First-principles data

Compound & Space group & experiment & Functional & Result \\
\hline
rhombohedral platinum disulfide & R$\bar{3}$m & PtS2 (P-3m1): band gap 0.95 eV (layer-type structure); PtS2 (hexagonal, P-3m1): density 7.66 g/cm³ (powder) & HSE06+D3 & calculated smallest direct gap 1.92 eV; calculated energy gap including spin-orbit interaction 1.50 eV; density 7.68 g cm⁻³; signed distance to the hull of all other phases (positive above) 29 meV per atom \\
trigonal KGaAl$_2$SnP$_4$ & P3m1 & - & HSE06 & calculated smallest direct gap 2.08 eV \\
tetragonal yttrium oxyfluoride & P4/n & YOF (R-3m): band gap 7.2 eV (powder) & HSE06 & calculated smallest direct gap 6.80 eV \\
rhombohedral Ba$_2$CaAl$_2$O$_6$ (barium calcium aluminum oxide) & R$\bar{3}$m & - & HSE06 & calculated smallest direct gap 5.51 eV \\
rhombohedral GaSiPSe & R3m & - & HSE06 & calculated smallest direct gap 2.55 eV \\
monoclinic LiGe$_3$As$_3$ & C2/m & - & HSE06 & calculated smallest direct gap 1.73 eV \\
Ge3P5 & Cm & - & HSE06 & calculated smallest direct gap 1.55 eV; density 3.00 g cm⁻³ \\
monoclinic niobium pentoxide & C2/m & Nb2O5 (amorphous): band gap 3.4 eV; Nb2O5 (orthorhombic, Pbam): band gap 3.5 eV; Nb2O5 (phase not stated): density 4.47 g/cm³ & HSE06 & calculated smallest direct gap 4.29 eV; calculated energy gap including spin-orbit interaction 4.14 eV; density 3.55 g cm⁻³; signed distance to the hull of all other phases (positive above) 84 meV per atom \\
trigonal HgTe$_4$ (mercury telluride) & P3$_1$21 & - & HSE06 & calculated smallest direct gap 1.30 eV \\
orthorhombic Cs$_3$SbTe$_4$ & Pnma & - & HSE06 & calculated smallest direct gap 1.52 eV; calculated energy gap including spin-orbit interaction 1.36 eV \\
rhombohedral CuAsS$_2$ & R$\bar{3}$ & - & HSE06 & calculated smallest direct gap 1.77 eV \\
rhombohedral In$_2$Al$_3$BiSb$_4$ (indium aluminum bismuth antimonide) & R3m & - & HSE06+D3 & calculated smallest direct gap 1.04 eV; signed distance to the hull of all other phases (positive above) 42 meV per atom \\
cubic Cs-Na-Pb compound Cs$_7$NaPb$_8$ & Pa$\bar{3}$ & - & HSE06 & calculated smallest direct gap 1.41 eV; calculated energy gap including spin-orbit interaction 1.12 eV \\
monoclinic HfSeS$_2$ & P2$_1$/m & - & r2SCAN+rVV10 & calculated smallest direct gap 1.10 eV \\
Be8GeSi2As2Se7 & Pmn21 & - & HSE06 & calculated smallest direct gap 1.55 eV \\
monoclinic Cu$_9$Sc$_5$Se$_{12}$ (copper scandium selenide) & Cm & - & HSE06 & calculated smallest direct gap 1.46 eV \\
Ag3Cd5Ga9Te20 & R3 & - & HSE06 & calculated smallest direct gap 1.41 eV \\
Be11CrO12 & P42/mmc & - & r2SCAN+U & calculated smallest direct gap 2.47 eV \\
K2BiNi2V3O12 & I41/acd & - & r2SCAN+U & calculated smallest direct gap 2.83 eV \\
orthorhombic Na$_3$AlAs$_2$ (sodium aluminum arsenide) & Ibam & - & HSE06 & calculated smallest direct gap 1.75 eV \\
triclinic MnZnP$_7$ (manganese zinc phosphide) & P1 & - & HSE06 & calculated smallest direct gap 2.09 eV \\
NaAgIn2Se2S2 & R-3m & - & r2SCAN & calculated smallest direct gap 1.15 eV \\
orthorhombic GaSbSeS$_2$ & Cmc2$_1$ & - & optB88-vdW & calculated smallest direct gap 1.32 eV \\
orthorhombic cadmium diarsenide & Aea2 & - & HSE06 & calculated smallest direct gap 1.53 eV \\